First-principles data

compound	space group	case	functional	cell volume per atom [Å3/atom]	experiment
K2BeF4	Fddd	-	r²SCAN	16	K2BeF4 (Pnma): volume = 14.41 Å³/atom (diffraction)
Hg3Sr	P63/mmc, No. 194	-	r2SCAN+rVV10	26	-
BeMgLaH7	Cm, No. 8	-	r2SCANh	10	-
SnNi3Si2	Cmc21, No. 36	-	r²SCAN	14	-
CeLi2N2	P-3m1, No. 164	-	GGA-PBE	12	-
UThF9	P422, No. 89	-	r²SCAN	13	-
AlGeMoO6	Cmmm, No. 65	-	r2SCAN+U	10	-
VMnCsO4	P1, No. 1	-	r2SCAN+U	21	-
Li4Ni3Cu2Ge3	P3m1	-	r²SCAN	12	-
SnScCsSe3	Cmcm, No. 63	-	r2SCAN+rVV10	34	-
HfNaRbF6	F-43m, No. 216	-	r²SCAN	18	-
HgSe	I41/acd	-	r2SCAN+rVV10	28	HgSe (F-43m): volume = 28.15 Å³/atom (diffraction)
B11C58N11	Pm	-	r2SCAN+rVV10	9	-
Al2Be3Si6O18	P6/mcc, No. 192	-	r²SCAN	12	volume = 11.64 Å³/atom (diffraction)
NaRhGeO4	P4122	-	r²SCAN	11	-
Mn6MgGe6	P6/mmm, No. 191	-	GGA-PBE	14	-
As8P8Te4	P21/c, No. 14	-	r²SCAN	29	-
LaCd4Bi4	C2/m	-	r²SCAN	34	-
Fe2As	P-62m, No. 189	-	GGA-PBE	13	Fe2As (P4/nmm): volume = 13.10 Å³/atom (diffraction)
YLiK2Sb2	P-4m2, No. 115	-	r²SCAN	34	-
Pt2CuZn	P4/mmm	-	r²SCAN	14	-
CrCs2S3	C2/m, No. 12	-	r²SCAN	34	-
LiBC3	Fmmm, No. 69	-	r²SCAN	9	-
Fe2Li7O9	P1, No. 1	-	r2SCAN+U	8	-
KU2Se6	Immm	-	GGA-PBE	28	volume = 27.17 Å³/atom (153 K, diffraction)
Se2S10	C2/m, No. 12	-	r2SCAN+D4	27	-
RuCuLa2O6	P21/m, No. 11	-	r²SCAN	12	-
CdTi	Pm-3m, No. 221	treated as non-magnetic	r²SCAN	18	CdTi (P4/nmm): volume = 18.88 Å³/atom (diffraction)
TaTi2C2	P63/mmc, No. 194	-	r²SCAN	12	-
ilmenite-type MnNiO3	R-3, No. 148	-	r²SCAN	9	-
Rb2MgSnSe4	I-42m	-	r2SCAN+rVV10	29	-
Mn2AgO4	C2/c, No. 15	-	r²SCAN	11	-